First-principles data

Within HISS, rhombohedral TlUF6 [#148] (remark: doubtful) is found to have a lowest zone-center optical phonon frequency (negative if imaginary) of 24.29 cm-1.
Within HSE06, tetragonal CoSi2 [#140] is found to have a theoretical band gap E_g of 0.0 eV.
Sr2HfZrSb4 [P2/m] was studied in SCAN+rVV10 (remark: doubtful: it includes the strain energy of another functional's geometry), where its formation energy per atom equals -0.9 eV atom⁻¹.
Within optPBE-vdW, Hf3NbO8 [Cmmm] (+4.5% uniaxial strain along [010]) is found to have an electronic density of states near the Fermi level (within about 0.4 eV) of 0.399 states/eV per atom.
Within SCAN+rVV10, MnSn6 [Cmcm] is found to have a magnetic moment of 0.5 μB per atom.
orthorhombic Co2Fe5Pd [#44] was studied in HISS, where its theoretical band gap E_g equals 0.0 eV.
Within HSE06, orthorhombic Ru3CuAl4 [#65] (remark: doubtful: it includes the strain energy of another functional's geometry) is found to have a formation energy per atom of -0.8 eV atom⁻¹.
Within MS2, orthorhombic CaRhFeAsP [#44] is found to have an electronic density of states near the Fermi level (within about 0.2 eV) of 0.400 states/eV per atom.
rhombohedral LuBiC3N6 [#146] was studied in DD-RSH-CAM, where its theoretical minimum direct band gap equals 4.805 eV and its median energy of optical excitations equals 7.615 eV.
cubic MgCa [#221] was studied in r2SCAN, where its electronic density of states near the Fermi level (within about 0.2 eV) equals 0.834 states/eV per atom, its G_VRH equals 16.43 GPa, its E_Hill equals 40.83 GPa, its elastic stiffness constant C11 equals 36.06 GPa, its elastic stiffness constant C12 equals 21.58 GPa and its elastic stiffness constant C44 equals 28.18 GPa.
tetragonal PbSnO3 [#99] was studied in LDA (remark: doubtful), where its directionally averaged hole effective mass (harmonic mean) equals 1.605 m_0.
orthorhombic Sc4Te3Se [#65] (-2.4% uniaxial strain along [100]) was studied in r2SCAN, where its volume equals 24 Å³ per atom.
Within r2SCAN, tetragonal Ti2IrGe2 [#127] is found to have a volume of 16 Å³ per atom.
Within PBEsol, orthorhombic W2Ru5Co [#38] is found to have a volume of 13 Å³ per atom.
Within MS2, w-AlN (+3% shear strain between [1-100] and [11-20]) is found to have a conduction-band effective mass of 0.30 m_0.
rhombohedral Ga2AsPO6 [#160] was studied in MACE-MPA-0+D3(BJ) (machine-learned potential), where its elastic stiffness constant C11 equals 184.2 GPa, its elastic stiffness constant C12 equals 106.3 GPa, its elastic stiffness constant C13 equals 16.67 GPa, its elastic stiffness constant C33 equals 88.96 GPa and its elastic stiffness constant C44 equals -5.46 GPa.
Within r2SCAN, hexagonal Mo2GaC [#187] (+0.75% shear strain between [1-100] and [11-20]) is found to have an average distance from each atom to its closest neighbor of 2.315 Å, a distance from molybdenum to the closest atom in its first coordination shell of 2.170 Å and a largest Mo–ligand distance in the first coordination shell of 2.172 Å.
orthorhombic ZrTaNbMoS8 [#25] was studied in rVV10, where its formation energy per atom equals -1.2 eV atom⁻¹.
In experiments on BaZrO3 (Pm-3m), the density is 6.26 g/cm³ (pycnometry) and a = 4.195 Å (cubic perovskite, powder, XRD Rietveld refinement). Within PBEsol, cubic BaZrO3 [Pm-3m] is found to have a mass density of 6.285 g/cm^3, an average distance from each atom to its closest neighbor of 2.264 Å, a lattice parameter along the a axis of 4.181 Å and a mean bond length between the Zr site and its 6 nearest neighbours of 2.090 Å.
Within r2SCAN+D3(BJ), orthorhombic C12H8O4S4 [#20] (-1.2% biaxial strain in the (001) plane) is found to have a largest O–ligand distance in the first coordination shell of 1.449 Å and a lattice strain Δd/d_0 of the (001) planes of 0.661 %.
ScAl2Ga2N5 [C2] was studied in MACE-MPA-0 (machine-learned potential), where its volume equals 12 Å³ per atom.
Within rev-vdW-DF2, monoclinic N [#12] (at 1.5 GPa) is found to have a volume of 17 Å³ per atom.
Ti3Cr2N4 [C2/m] (at 4 GPa) was studied in PET-OMAD-S (machine-learned potential), where its bulk modulus B equals 244 GPa.
triclinic C2H6N10O2 [#2] was studied in TASK (remark: doubtful), where its conduction-band effective mass equals 5.22 m_0.